Simulation summary

Within rev-vdW-DF2, Li2InNiF8 (Cmmm) (remark: doubtful) is found to have a harmonic mean of the directional hole effective masses of 4.920 m_e.

Within HISS, CsIBr (Cm) is found to have a computed energy gap of 2.32 eV.

AlNiO3 (R3c) was studied in MACE-MPA-0 (machine-learned potential) (remark: without LO-TO splitting), where its highest-frequency Γ mode without LO–TO splitting equals 604 cm⁻¹.

RbSbF4 (C2) was studied in HSE06 (remark: doubtful), where its harmonic mean of the directional hole effective masses equals 3.690 m_e.

Within r2SCAN, Mg2SSe (P3m1) is found to have a theoretical density of 2.724 g/cm³, an average nearest-neighbour interatomic distance of 2.480 angstrom, a length of lattice vector a of 4.117 angstrom, a length of lattice vector c of 6.631 angstrom and a mean bond length between the Mg site and its 4 nearest neighbours of 2.511 angstrom.

Within TM, Si (Ia-3) (under uniaxial strain of +3% in the [110] direction) is found to have an average volume per atom of 18.0 Å3/atom. In the lab, unstrained Si (Ia-3) shows a volume of 18.26 Å³/atom (diffraction).

YCr2Si2 (I4/mmm) was studied in SCAN, where its magnetic moment equals 0.00 μB per atom.

Within SevenNet-l3i5 (machine-learned potential), LaBiCu2O4 (P-3m1) (remark: without LO-TO splitting) is found to have a highest-frequency Γ mode without LO–TO splitting of 681 cm⁻¹.

C3H20N4Se10 (Fmm2) was studied in HSE06+D3, where its computed E_g^dir equals 1.971 eV.

Within HSE06, RhAgIr6 (P4/mmm) (remark: without LO-TO splitting) is found to have a highest-frequency Γ mode without LO–TO splitting of 229 cm⁻¹.

Within r2SCAN+rVV10, hexagonal CsNiF3 (FM ordering) is found to have a formation energy per atom of -2.62 eV per atom.

TaPtSi (Pnma) ((001) in-plane biaxial strain of +1.5%, no out-of-plane cell relaxation) was studied in HSE06, where its DOS near E_F (about ±0.4 eV) equals 0.396 states/eV per atom, its E(ε) − E(0) equals 10.73 meV per atom and its average in-plane normal stress (+ tensile, − compressive) equals 7.382 GPa.

Within LDA, Rb2MnCl6 (Fm-3m) (parallel spins) is found to have a magnetic moment of 0.33 μB per atom.

α-PbO (P4/nmm) (-1% uniaxial strain along [100]) was studied in HSE06, where its computed E_g^dir equals 3.270 eV. Measurements on unstrained PbO (P4/nmm) find a smallest direct gap of 2.84 eV (300 K, optical absorption).

Ca2ZnAsSb (Cmc21) was studied in PET-OMAD-S (machine-learned potential), where its bulk modulus equals 45 GPa.

Within PET-OMat-S (machine-learned potential), LiCoC2O6 (R-3) is found to have a bulk modulus of 77 GPa.

Sr2HfFeO6 (Fm-3m) was studied in WC, where its DOS near E_F (about ±0.2 eV) equals 0.365 states/eV per atom, its spin polarization around the Fermi energy equals -100 % and its maximum spin magnetic moment on a single atom equals 1.656 Bohr magnetons.

MnPt4Co5 (P4/m) was studied in WC (remark: doubtful: it includes the strain energy of another functional's geometry), where its formation energy per atom equals -0.04 eV per atom.

Within PBEsol, VAs2 (I4/mmm) is found to have a bulk modulus of 137 GPa.

Within GLLB-SC, AgCd2GaS4 (Pmn21) (-4.5% biaxial strain in the (001) plane, other dimensions held) is found to have a conduction-band effective mass of 0.18 m_e.

Within mBEEF, Sc4As2SbSe (P2/m) (remark: doubtful: it includes the strain energy of another functional's geometry) is found to have a formation energy per atom of -1.45 eV per atom.

V4Nb2MoWTe16 (Amm2) was studied in HSE06, where its computed energy gap equals 0.00 eV.

Within TPSS, AlNbO4 (P2/c) (remark: doubtful: it includes the strain energy of another functional's geometry) is found to have a formation energy per atom of -2.87 eV per atom.

Sc4ZrNi5 (P4/mmm) was studied in r2SCAN, where its length of lattice vector a equals 3.151 angstrom, its length of lattice vector c equals 15.95 angstrom, its theoretical density equals 5.919 g/cm³, its average nearest-neighbour interatomic distance equals 2.723 angstrom, its shortest Zr–neighbor distance in the first coordination shell equals 2.705 angstrom and its longest Zr bond length in the first coordination shell equals 2.705 angstrom.